Computed values

Compound  Space group  Case  Theory  Remark  Result  experiment
Au3Sn2Pb  R32  -  LDA  -  formation energy -0.18 eV/atom  -
Si-III  -  under biaxial strain of -2.4% in the (001) plane, other dimensions fixed  WC  -  theoretical Eg 0.00 eV  unstrained Si (Ia-3): band gap 0.03 eV (far-infrared transmission)
Ba2Ag2SeTeCl2  P4mm  -  PET-MAD-S 1.6+D3(BJ) (machine-learned potential)  -  second-order elastic constant C44 21.94 GPa; Poisson's ratio (Voigt–Reuss–Hill average) 0.299; polycrystalline longitudinal sound velocity 3.260 km s⁻¹; polycrystalline transverse sound velocity 1.745 km s⁻¹; Debye temperature from elastic constants 192.4 K  -
Y2CuIn  P4/mmm  -  PBEsol  -  density of states within about 0.2 eV of the Fermi energy 0.848 states/eV per atom; shear modulus (VRH average) 33.74 GPa; Hill Young's modulus EH 87.24 GPa; second-order elastic constant C11 103.6 GPa; second-order elastic constant C12 46.36 GPa; second-order elastic constant C13 57.52 GPa  -
SrCO3  R3m  -  SevenNet-0 (machine-learned potential)  -  average volume per atom 13.4 Å3/atom  SrCO3 (Pnma): volume 12.76 Å³/atom (diffraction)
B2PAs  I-42d  under uniaxial strain of -4.5% in the [110] direction  PBEsol  without LO-TO splitting  highest-frequency Γ mode without LO–TO splitting 823 1/cm  -
MgHgGe2As4  I-4  under uniaxial strain of +1.2% in the [001] direction  r2SCAN  -  strain energy 0.527 meV atom⁻¹; axial stress under uniaxial loading (tensile positive) 0.573 GPa  -
V3W5  Im-3m  -  rMS-RPBEl  -  average volume per atom 14.8 Å3/atom  -
HfMo5  P4/mmm  -  LDA  -  density of states within about 0.2 eV of the Fermi energy 0.545 states/eV per atom  -
Ba2IrO4  I4/mmm  under biaxial strain of +1% in the (110) plane, other dimensions fixed  HSE06  -  lowest zone-centre optic mode frequency (negative when imaginary) 89.27 1/cm  -
Mg4Bi2AsPO12  Amm2  -  SevenNet-l3i5 (machine-learned potential)  -  formation energy -2.09 eV/atom  -
MgZn3STe3  Pmm2  -  r2SCAN  -  formation energy -0.73 eV/atom  -